At the DFT (PBE) level, LaCo2Ge2 (I4/mmm) shows a formation energy from the elements of -0.58 eV/atom. According to DFT (PBE), the (11-20) surface plane of Zr₂CSn MAX phase (thickness t = 6.8 Å) has a surface energy per unit area of 1.90 J m⁻². According to PBE+rVV10L, IrSn₂ (Fm-3m, no. 225) has an atomic volume of 21.8 Å^3/atom. In experiments on it, the volume is 21.22 Å³/atom (diffraction). According to PBE+D3(BJ), an isolated sheet of epsilon-gallium(II) telluride (layer count 3) has an ionization potential of 4.68 eV. When GaTe (C2/m) is measured, the ionisation energy is 4.95 eV. According to DFT (PBE), the (100) surface plane of In₂GaAl₂Sb₅ (Imm2, no. 44) (thickness t = 4.5 Å) has an ionization potential of 4.96 eV. According to DFT (PBEsol), Ta4Si3C (Pm-3m) (remark: doubtful: it includes the strain energy of another functional's geometry) has an E_mix (ref. TaC and TaSi, both Fm-3m) of 310.5 meV per atom. According to DFT (PBEsol), the (100) surface plane of platinum dibismuthide (I4/mmm, no. 139) (thickness t = 8.5 Å) has an average nearest-neighbour interatomic distance of 2.843 angstrom, a geometric slab thickness excluding atomic radii of 6.633 angstrom and a shortest nearest-neighbor distance of 2.710 angstrom. At the PBE+D3(BJ) level, an isolated sheet of Hf₂TiS₆ (C2/m, no. 12) (layer count 2) shows an electron effective mass of 0.54 m₀. At the DFT (r2SCAN) level, Ge₅C₃ (P-43m, no. 215) shows a K0 of 137 GPa. According to DFT (PBEsol), a neutral missing O atom (next to 2 Ti and 1 W) in NbWTi₂O₈ (Cmmm, no. 65) (24 atoms per supercell) has a mean outward NN displacement Δr around the defect of -0.166 angstrom and a largest atomic shift in the host crystal of 0.516 angstrom. At the DFT-LDA level, the (100) surface plane of LaPd₂Sb₂ (P4/nmm, no. 129) (thickness t = 7.0 Å) (remark: doubtful) shows a near-Fermi-level density of states (DOS, window half-width ≈ 0.2 eV) of 0.543 states/eV per atom. At the DFT-LDA level, the (110) surface plane of chromium tetraboride (Immm, no. 71) (thickness t = 7.2 Å) (remark: doubtful) shows a near-Fermi-level density of states (DOS, window half-width ≈ 0.2 eV) of 0.383 states/eV per atom. At the MACE-MPA-0+D3(BJ) (machine-learned potential) level, a sheet of Mo3S4Te2 (Cm) (2 layers) shows a cleaving energy of 0.55 J m⁻². According to r2SCAN+rVV10, Nb₄CN (P2₁/m, no. 11) (remark: doubtful: it includes the strain energy of another functional's geometry) has a formation energy from the elements of -0.81 eV/atom. At the DFT (PBEsol) level, the (11-20) surface of YAlN2 (P3m1) (3.5 Å film) shows an E_vac − E_CBM of 1.96 eV. At the DFT (r2SCAN) level, the (100) surface plane of LaSH (P4/nmm, no. 129) (thickness t = 4.1 Å) shows a surface energy per unit area of 0.82 J m⁻². At the DFT-LDA level, neutral O in an interstitial position in MoWS₄ (P-6m2, no. 187) (24 atoms per supercell, pure elements as reference) (remark: doubtful: it includes the strain energy of another functional's geometry) shows a formation enthalpy of 0.96 eV. According to DFT (PBEsol), the (11-20) surface of MgZnSSe (P3m1) (6.0 Å film) has an E_vac − E_CBM of 3.38 eV. According to DFT (PBE), TaNbSe₈ (P422, no. 89) has a formation energy from the elements of -0.52 eV/atom. According to PET-OMat-S (machine-learned potential), Pt₂GeSi (Pmc2₁, no. 26) (remark: without LO-TO splitting) has a highest phonon wavenumber at q = 0 (without LO–TO splitting) of 369 cm^-1. At the PET-OMat-S+D3(BJ) (machine-learned potential) level, an As-for-Se substitution in W₂S₃Se (P3m1, no. 156) (1 out of 4) shows a ΔE_sub of 1.09 eV. According to DFT (PBE), the (100) surface of IrCo4 (C2/m) (10.9 Å film) has a near-Fermi-level density of states (DOS, window half-width ≈ 0.2 eV) of 1.376 states/eV per atom, a spin polarisation near the Fermi level of -47.62 % and a largest single-site spin moment (m_max) of 1.866 μ_B. At the optB88-vdW level, MgHg₃ZnTe₅ (Imm2, no. 44) (remark: doubtful: the gap is so narrow that the bands may be inverted) shows an electron effective mass of 0.03 m₀. According to DFT-LDA, the (110) surface of CaF2 (Fm-3m) (9.4 Å film) has an E_vac − E_CBM of 1.13 eV.